Computed values

| compound | symmetry | case | functional | volume [Å³ per atom] | measured |
|---|---|---|---|---|---|
| YIn2AlO6 | R3 | +1.6% uniaxial strain along [0001] | SCAN | 12.1 | - |
| ordered GaAs<sub>0.5</sub>P<sub>0.5</sub> | #8 | under uniaxial strain of -1% in the [001] direction | PET-OMat-S (machine-learned potential) | 22.1 | - |
| Ge2Si | P3m1 | - | DFT-PBE | 22.7 | - |
| MgCdZn<sub>8</sub>Se<sub>10</sub> | #156 | - | PET-OMAD-S (machine-learned potential) | 23.3 | - |
| ordered Hf<sub>0.4</sub>Zr<sub>0.6</sub>S<sub>2</sub> | #139 | - | DFT-PBEsol | 19.6 | - |
| GeSi<sub>4</sub>C<sub>4</sub>Sn | #156 | - | DFT (r2SCAN) | 13.2 | - |
| Bi<sub>2</sub>Sc<sub>2</sub>Se<sub>3</sub>Te<sub>3</sub> | #8 | at 3 gigapascals | PBE+D3(BJ) | 25.2 | - |
| Hf2Ge | I4/mcm | - | DFT-PBE | 19.5 | - |
| GdCuSn | #186 | under uniaxial strain of -1% in the [1-100] direction | MACE-MPA-0 (machine-learned potential) | 22.3 | - |
| w-BN | - | under uniaxial strain of +2% in the [0001] direction | PET-MAD-S 1.6+D3(BJ) (machine-learned potential) | 6.0 | unstrained BN (F-43m): volume = 5.91 Å³/atom (diffraction) |
| BaCaTi<sub>2</sub>O<sub>6</sub> | #225 | (110) in-plane biaxial strain of +2% | PET-OMAD-S (machine-learned potential) | 12.3 | - |
| LuSbAs | #5 | under uniaxial strain of -3% in the [010] direction | PET-OMat-S (machine-learned potential) | 23.7 | - |